r²SCAN gives SnGeSiS6 in Cc a calculated E_g of 2.15 eV.
PBEsol gives Pt3CoSi4 in Pm a formation energy of -0.74 eV/atom.
PBE gives HfZr2NbO8 in P-4m2 (at 12 GPa) a calculated E_g of 0.00 eV.
HSE06 predicts that HfSnS3Se in P3m1 (+1.2% uniaxial strain along [1-100]) has a calculated E_g^dir of 2.222 eV.
PBEsol gives MoAg in Cmmm (+1.5% shear strain between [010] and [100]) a N(E) within ~0.2 eV of E_F of 0.672 states/eV per atom, an average v_F of 5.647 10⁵ m/s, an E_strained − E_unstrained of 1.563 meV atom⁻¹ and a shear stress τ of 2.089 GPa.
PET-MAD-S 1.6 (machine-learned potential) gives Sr2ZrSnO6 in I4/m (+2.25% biaxial strain in the (001) plane) an E_strained − E_unstrained of 11.98 meV atom⁻¹ and a mean in-plane normal stress in the tension-positive convention of 6.118 GPa.
LDA predicts that TiSi2C3 in I-4m2 (-1% biaxial strain in the (001) plane) has an E_strained − E_unstrained of 2.675 meV atom⁻¹ and a mean in-plane normal stress in the tension-positive convention of -3.617 GPa.
SevenNet-0 (machine-learned potential) gives geikielite (magnesium titanium trioxide) a bulk elastic modulus of 159 GPa. When it is measured, the bulk modulus is 161 GPa (single crystal, high-pressure single-crystal X-ray diffraction).
r²SCAN gives NiSi2 in Fm-3m an elastic stiffness constant C44 of 88.37 GPa, a ν_H of 0.338, a longitudinal wave velocity of the polycrystalline aggregate of 7.024 km/s, a polycrystalline shear wave velocity of 3.473 km/s and an elastic-constant Debye temperature T_D of 493.5 K.
PBE gives NbZr2CN2 in P3m1 a N(E) within ~0.2 eV of E_F of 0.333 states/eV per atom, a directionally averaged bare plasma frequency of 6.269 eV, an ω_p (basal plane) of 6.397 eV, an ω_p ∥ c of 6.003 eV, a direction-averaged ρλ of 9.738 10⁻¹⁶ Ω m² and a basal-plane ρλ of 9.201 10⁻¹⁶ Ω m².
SevenNet-l3i5 (machine-learned potential) gives MnGe4Se2Te3 in I4mm a cell volume per atom of 25.2 Å³ per atom.
SCAN gives CeIr3 in R-3m a cell volume per atom of 17.1 Å³ per atom. In the lab, it shows a volume of 17.65 Å³/atom (diffraction).
LDA gives HfSnO4 in Cmmm a cell volume per atom of 12.2 Å³ per atom.
PBE gives ZrPtSi in Pnma a cell volume per atom of 16.5 Å³ per atom. Measurements on it find a volume of 16.17 Å³/atom (295 K, diffraction).
PBE+D3(BJ) gives NbMoS3Se in P3m1 a N(E) within ~0.2 eV of E_F of 0.458 states/eV per atom.
MACE-MPA-0 (machine-learned potential) predicts that CdHfSi2O7 in C2 has a cell volume per atom of 12.6 Å³ per atom.
LDA (VWN) predicts that FeB-type titanium monosilicide in Pnma (+2.4% uniaxial strain along [001]) has a N(E) within ~0.2 eV of E_F of 0.333 states/eV per atom.
PET-MAD-S 1.6 (machine-learned potential) predicts that Ti3MoSi3Ge in Pm (-3% uniaxial strain along [100], other dimensions held) has an E_strained − E_unstrained of 5.837 meV atom⁻¹ and a uniaxial tensile stress (negative in compression) of -4.481 GPa.
revPBE gives VCo2NiSi2 in Pmc21 (remark: doubtful: it includes the strain energy of another functional's geometry) a formation energy of -0.42 eV/atom.
WC gives TiNbAl6 in Cmmm a N(E) within ~0.2 eV of E_F of 0.316 states/eV per atom.
MACE-MPA-0 (machine-learned potential) gives PbHgSeTe in P3m1 a cell volume per atom of 38.9 Å³ per atom.
PBE predicts that Ba3Ti2SnO9 in Amm2 (+1.6% uniaxial strain along [001]) has an a of 4.059 Å, a lattice constant b of 17.32 Å, a c lattice constant of 5.861 Å, a density of 6.210 g/cm³, a ⟨d_NN⟩ of 2.144 Å and a shortest Ti–neighbor distance in the first coordination shell of 1.895 Å.
MACE-MPA-0 (machine-learned potential) gives ordered Ge0.5Si0.5O2 in P-3m1 a formation energy of -2.30 eV/atom.
r²SCAN gives thorium titanate in C2/c (-0.5% uniaxial strain along [010]) a cell volume per atom of 12.1 Å³ per atom. Experiment gives unstrained ThTi2O6 (C2/c) a volume of 12.11 Å³/atom (diffraction).